First-principles data

Formula & Symmetry & Theory & Volume [Å³/atom] & experimental value \\
\hline
Mg3IrO6 & R-3 & r²SCAN & 10.8 & - \\
RbInMo2O8 & P-3m1 & r²SCAN & 18.8 & volume 18.62 Å³/atom (diffraction) \\